DFT results

mBJ gives a W_Cd center in chalcopyrite CdSiP2 (substitution level 1/8) a computed largest spacing between adjacent energy levels near the Fermi level of 0.720 eV and a computed occupied-unoccupied gap of 0.576 eV. Experimentally, undoped CdSiP2 (I-42d) has a band gap of 2.2 eV.
HSE gives a Cr_Ge center in stannite Cu2ZnGeS4 (I-42m) (substitution level 1/5) a computed largest spacing between adjacent energy levels near the Fermi level of 1.199 eV, a computed occupied-unoccupied gap of 1.199 eV, a total spin magnetic moment of the cell of 2 μ_B and a maximum atom-resolved spin moment of 2.412 μ_B. Experimentally, undoped Cu2ZnGeS4 (stannite, I-42m) has a band gap of 2.25 eV (300 K, direct).
vdW-DF-C09 predicts that P substituting for O (2-fold site) in alpha-V2O5 (Pmmn) (1 in 20) has a computed largest spacing between adjacent energy levels near the Fermi level of 0.405 eV and a computed occupied-unoccupied gap of 0.000 eV. Experiment gives undoped V2O5 (orthorhombic layered (Pmmn)) an optical gap of 2.38 eV (optical reflectance).
GGA-PBEsol predicts that Zn substituting for Ag in chalcopyrite AgAlSe2 (I-42d) (1 in 10) has a computed largest spacing between adjacent energy levels near the Fermi level of 0.952 eV and a computed occupied-unoccupied gap of 0.000 eV. In the lab, undoped AgAlSe2 (I-42d) shows a band gap of 2.55 eV.
HSE gives an In_Al center in Al2Se3 (I41md) (substitution level 1/16) a computed largest spacing between adjacent energy levels near the Fermi level of 3.273 eV and a computed occupied-unoccupied gap of 3.273 eV. As measured, undoped Al2Se3 (α) has a band gap of 3.1 eV.
r2SCAN-L predicts that a neutral Te vacancy in ScAgTe2 (P-421m) (32-atom cell) has a computed largest spacing between adjacent energy levels near the Fermi level of 0.612 eV and a computed occupied-unoccupied gap of 0.612 eV.
HSE gives a Hf_Ga center in 3R-AgGaO2 (substitution level 1/7) a computed largest spacing between adjacent energy levels near the Fermi level of 1.819 eV and a computed occupied-unoccupied gap of 0.000 eV. As measured, undoped AgGaO2 (3-layer polytype, R-3m) has a band gap of 2.5 eV (powder, diffuse reflectance).
HISS+SOC gives an ultrathin sheet of Mo2SSe3 a computed largest spacing between adjacent energy levels near the Fermi level of 2.002 eV and a computed occupied-unoccupied gap of 2.002 eV.
HSE06+D3(BJ) gives a neutral V_In center (site 3 of 4) in In4Ga4Se7Te (Pm) (32-site supercell) a computed largest spacing between adjacent energy levels near the Fermi level of 1.295 eV and a computed occupied-unoccupied gap of 0.000 eV.
HSE gives rhombohedral BiAlO3 (R3c) a computed largest spacing between adjacent energy levels near the Fermi level of 4.014 eV and a computed occupied-unoccupied gap of 4.014 eV.
HSE predicts that a neutral Al_In center (site 1 of 2) in In2GaAl3P6 (C2) (36-site supercell) has a computed largest spacing between adjacent energy levels near the Fermi level of 2.250 eV and a computed occupied-unoccupied gap of 2.250 eV.
HSE gives MgTe (P42/mnm) a computed largest spacing between adjacent energy levels near the Fermi level of 3.291 eV and a computed occupied-unoccupied gap of 3.291 eV. When MgTe (phase not stated) is measured, the band gap is 3.5 eV (approximate value).
GGA-PBEsol predicts that an Al_Ge center in Ba2FeGe2O7 (P-421m) (substitution level 1/8) has a computed largest spacing between adjacent energy levels near the Fermi level of 1.127 eV and a computed occupied-unoccupied gap of 0.000 eV.
HSE06+D3(BJ) gives a neutral V_Sn center (site 2 of 2) in Zr2Sn3S10 (P-3m1) (45-site supercell) a computed largest spacing between adjacent energy levels near the Fermi level of 0.695 eV and a computed occupied-unoccupied gap of 0.695 eV.
HSE gives a Cd_Ni center in ilmenite NiTiO3 (R-3) (substitution level 1/8) (remark: not the ground state) a computed largest spacing between adjacent energy levels near the Fermi level of 4.157 eV, a computed occupied-unoccupied gap of 4.157 eV, a total spin magnetic moment of the cell of 14 μ_B and a maximum atom-resolved spin moment of 1.746 μ_B.
HSE gives Mn substituting for Cd (next to 4 Se) in MgCd4S3Se2 (Cm) (1 in 12) a computed largest spacing between adjacent energy levels near the Fermi level of 1.613 eV, a computed occupied-unoccupied gap of 1.613 eV, a total spin magnetic moment of the cell of 5 μ_B and a maximum atom-resolved spin moment of 4.499 μ_B.
HSE predicts that a Nb_Ti center (site 2 of 2) in Ti2Fe2Rh2GaAl (P-4m2) (substitution level 1/8) has a computed largest spacing between adjacent energy levels near the Fermi level of 0.992 eV and a computed occupied-unoccupied gap of 0.000 eV.
HSE predicts that a neutral V_Na center in NaBa3SbO6 (R-3c) (44-site supercell) has a computed largest spacing between adjacent energy levels near the Fermi level of 4.464 eV, a computed occupied-unoccupied gap of 0.000 eV, a total spin magnetic moment of the cell of 1 μ_B and a maximum atom-resolved spin moment of 0.103 μ_B.
HSE predicts that an ultrathin sheet of Sn2PtS6 has a computed largest spacing between adjacent energy levels near the Fermi level of 2.449 eV and a computed occupied-unoccupied gap of 2.449 eV.
DD-RSH-CAM gives In substituting for Sr (10-fold site) in Sr3V2O8 (R-3m) (8.33% In) a computed largest spacing between adjacent energy levels near the Fermi level of 2.646 eV, a computed occupied-unoccupied gap of 2.397 eV, a total spin magnetic moment of the cell of 1 μ_B and a maximum atom-resolved spin moment of 0.302 μ_B. Measurements on undoped Sr3V2O8 (R-3m) find a band gap of 3.45 eV (powder, 295 K, UV-visible diffuse reflectance).
HSE gives LaTiNO2 (I212121) a computed largest spacing between adjacent energy levels near the Fermi level of 2.319 eV and a computed occupied-unoccupied gap of 2.319 eV.
B3LYP predicts that a Hg_In center in wolframite InNbO4 (substitution level 1/4) (remark: doubtful: the moment doesn't fit the electron count, so bands are partly filled on this k-mesh) has a computed largest spacing between adjacent energy levels near the Fermi level of 3.206 eV, a computed occupied-unoccupied gap of 0.000 eV, a total spin magnetic moment of the cell of 0.750 μ_B and a maximum atom-resolved spin moment of 0.152 μ_B.
rVV10 gives a Cl_F center (site 3 of 4) in CrF5 (Pbcm) (substitution level 1/20) (remark: doubtful) a computed largest spacing between adjacent energy levels near the Fermi level of 0.567 eV.
HSE predicts that Sr6Sn2O (P21/c) has a computed largest spacing between adjacent energy levels near the Fermi level of 0.477 eV and a computed occupied-unoccupied gap of 0.477 eV.